First-principles data

Au$_{4}$In$_{3}$Pb$_{3}$ (P3m1, #156)
functional: r2SCAN meta-GGA
calculated electronic band gap: 0.0 eV

α-B$_{2}$O$_{3}$
functional: Boltzmann equation in r2SCAN
Wigner coherence term as a fraction of the total lattice thermal conductivity at room temperature (r2SCAN, Boltzmann transport): 4.35 %
highest-to-lowest directional ratio of lattice thermal conductivity κ$_{l}$ at room temperature obtained by solving the BTE with r2SCAN force constants: 2.19
smallest eigenvalue of the κ$_{L}$ tensor at room temperature (r2SCAN-BTE): 4.97 W/(m·K)
mean relative spectral width of the phonon modes at room temperature from Boltzmann transport theory at the r²SCAN level: 1.15 %
avg. lattice thermal conductivity (LTC) at room temperature with the r2SCAN meta-GGA: 8.93 W/(m·K)
measured: B2O3 (amorphous): thermal conductivity = 0.58 W/(m K) (300 K)

C15 MgZn2 (Fd-3m), (111) surface
functional: r2SCAN meta-GGA
surface energy σ: 1.0 J/m^2

chalcopyrite GeP$_{2}$Zn, gap: HSE06
functional: Meep, on r2SCAN+rVV10 with the gap of HSE06
mask's best-focus shift between two pitches: 7.1 nm
contrast of the reticle's dense line/space pattern: 92.6 %

O$_{3}$PtZn (R$\bar{3}$, #148)
functional: HSE06 hybrid DFT
lattice contribution to the a-axis thermal conductivity at room temperature (HSE06 + BTE): 15.48 W/(m·K)
κ$_{L}$ along b at room temperature (BTE, HSE06): 15.48 W/(m·K)
κ$_{L}$,c (300 K, BTE, HSE06): 7.55 W/(m·K)
Λ at κ$_{cum}$/κ$_{L}$ = 0.5 (HSE06 phonon BTE, 300 K): 55.3 nm
orientation-averaged phonon thermal conductivity at room temperature excluding phonon-isotope scattering (BTE with the HSE06 hybrid functional): 13.01 W/(m·K)
HSE06-BTE ratio of four-phonon to total scattering for heat-conducting modes at room temperature: 11.9 %

O$_{6}$Sn$_{2}$Ti (P4$_{2}$/mnm, #136)
functional: r2SCAN+U+rVV10
shear modulus of elasticity: 104 GPa
elastic modulus (E): 271 GPa

In$_{2}$OSc$_{6}$ (Fm$\bar{3}$m, #225)
functional: r2SCAN meta-GGA
shear modulus of elasticity: 43 GPa
elastic modulus (E): 110 GPa

ZnGa3ON3 (P1)
functional: r2SCAN meta-GGA
formation energy per atom: -0.9 eV atom⁻¹

GaSi$_{3}$Ti$_{2}$ (Amm2, #38)
functional: r2SCAN, with independent particles
film extinction coefficient at 365 nm: 2.75
film refractive index at 365 nm: 3.40

DyLaO$_{3}$ (Pnma, #62)
functional: HSE06 hybrid DFT
remark: 4f levels left out
calculated lowest direct bandgap: 6.31 eV

Cu2Al3 (P-3m1)
functional: r2SCAN meta-GGA
300 K resistivity of 8-nm-wide square nanowires from r2SCAN, corrected for spin-orbit interaction where applicable: 24.0 μΩ cm
τ$_{Drude}$ (300 K, r2SCAN, SOC-corrected where applicable): 19.3 fs
ρ$_{ph}$(77 K) from Ziman's formula (r2SCAN, with any SOC correction): 0.79 μΩ cm
r²SCAN intraband plasma frequency with spin-orbit coupling correction, if any: 6.20 eV
phonon-limited (1/ρ)(dρ/dT) at room temperature: 0.388 % per K
maximum-to-minimum directional resistivity ratio from r2SCAN with any spin-orbit coupling correction: 1.23

Cu$_{2}$NiO$_{5}$Si (C2/c, #15)
functional: r2SCAN+U
formation energy per atom: -1.4 eV atom⁻¹

B2 ScPt (Pm-3m)
functional: GGA-PBEsol
cell volume per atom: 17 Å³/atom
measured: volume = 17.48 Å³/atom (diffraction)

PtSSn (Pca2$_{1}$, #29)
functional: r2SCAN meta-GGA
shear modulus of elasticity: 68 GPa
elastic modulus (E): 172 GPa

S$_{3}$Sb$_{4}$ (Pnma, #62)
functional: HSE06+D3
calculated lowest direct bandgap: 1.89 eV
volumetric mass density: 5.03 g/cm³
decomposition energy ΔE$_{d}$ (compound minus competing phases): 120 meV atom⁻¹

Fe$_{3}$Ga$_{4}$ (C2/m, #12)
functional: r2SCAN+DMFT at 600 K with a fixed double counting, paramagnetic, from the conductivity under 0.5 eV
effective plasma frequency ω$_{p}$ from the DMFT optical spectral weight below 0.5 eV: 3.33 eV

Ni$_{3}$Ta (Pmmn, #59)
functional: Eliashberg theory (on r2SCAN's linear response, with PBEsol's spin-orbit correction)
Sommerfeld coefficient γ (r2SCAN, SOC-corrected where applicable): 6.46 mJ/(mol K²)
anisotropic Eliashberg T$_{c}$ (r2SCAN, with any spin-orbit correction): 0.0 K
dimensionless e-ph coupling constant: 0.24
superconducting transition temperature from isotropic Eliashberg theory: 0.0 K
λ⟨ω²⟩ (r2SCAN, with any SOC correction): 115 meV²
logarithmic average phonon frequency ω$_{log}$ in r2SCAN, including any spin-orbit correction: 19.2 meV

HfTi2 (P6/mmm)
functional: GGA-PBEsol
formation energy per atom: 0.0 eV atom⁻¹

Ag$_{2}$MgS$_{4}$Sn (P$\bar{4}$2m, #111)
functional: r2SCAN with the gap of HSE06, with independent particles
film extinction coefficient at 365 nm: 0.42
film refractive index at 365 nm: 2.48

Se$_{4}$SnTl$_{4}$ (P2$_{1}$/c, #14)
functional: HSE06 with spin-orbit coupling where it matters, at 300 K
n-type DOS effective mass m$_{d}$* at the HSE06 level: 1.45 m_0

La$_{2}$OY$_{2}$ (P4/mmm, #123)
functional: r2SCAN meta-GGA
bulk elastic modulus: 54 GPa

MgZn3S4 (P-43m)
functional: r2SCAN with independent particles and HSE06's gap, where absorption reaches 1 per μm
optical absorption edge taken at α = 1 μm⁻¹: 3.59 eV

Be$_{2}$MgSe$_{3}$ (Cc, #9)
functional: Boltzmann equation in the hybrid HSE06
coherence fraction κ$_{C}$/κ$_{L}$ at room temperature (HSE06, BTE): 1.00 %
ratio of κ$_{L}$ along the most conductive direction to that along the least conductive at room temperature (Boltzmann transport, HSE06): 1.05
phonon thermal conductivity κ$_{ph}$ in the direction where it is lowest, from the Boltzmann equation with HSE06 at room temperature: 19.39 W/(m·K)
mode-averaged relative phonon linewidth ⟨Γ/ω⟩ (HSE06 + BTE, 300 K): 0.50 %
average lattice thermal conductivity at room temperature (HSE06): 19.7 W/(m·K)

Ga$_{2}$Se$_{2}$Te (I4$_{1}$md, #109)
functional: r2SCAN+rVV10
total magnetic moment per atom: 0.0 μB/atom